Computed values

We ran DFT (r2SCAN) on Zr8C5O4 [P21/m] and found that its cell volume per atom is 12.6 Å³/atom.
We ran r²SCAN+U on Y2CuO4 [Cmce] and found that its cell volume per atom is 12.6 Å³/atom.
We ran r²SCAN+rVV10 on orthorhombic Na$_2$MoO$_2$F$_4$·H$_2$O [P2$_1$2$_1$2$_1$] and found that its cell volume per atom is 11.7 Å³/atom. As measured, it has a volume of 12.48 Å³/atom (173 K, diffraction).
We ran DFT (r2SCAN) on NaSr3Ti4O12 [Im-3m] and found that its cell volume per atom is 11.8 Å³/atom.
When Li6Mg5Ni14Cu4Bi16 [R-3m] is calculated with r²SCAN+rVV10, the cell volume per atom is 19.3 Å³/atom.
When Cu4O3 [I41/amd] is calculated with DFT (r2SCAN), the cell volume per atom is 11.8 Å³/atom. Experimentally, Cu4O3 (I41/amd) has a volume of 12.09 Å³/atom (diffraction).
We ran DFT (r2SCAN) on SrCaAlTaO6 [F-43m] and found that its cell volume per atom is 11.5 Å³/atom.
When hexagonal Li$_2$B$_3$C$_3$ [P6$_3$/mcm] is calculated with DFT (PBEsol), the cell volume per atom is 8.4 Å³/atom.
When orthorhombic In$_2$AlAs$_3$ [Pmn2$_1$] is calculated with r²SCAN+rVV10, the cell volume per atom is 26.2 Å³/atom.
When tetragonal CaYNiGa$_3$ [I$\bar{4}$m2] is calculated with DFT (r2SCAN), the cell volume per atom is 20.4 Å³/atom.
When CuAu-ordered GaAlAs$_2$ is calculated with r²SCAN+rVV10, the cell volume per atom is 22.6 Å³/atom.
We ran DFT (r2SCAN) on CuZn19SnGe19N40 [P1] and found that its cell volume per atom is 11.4 Å³/atom.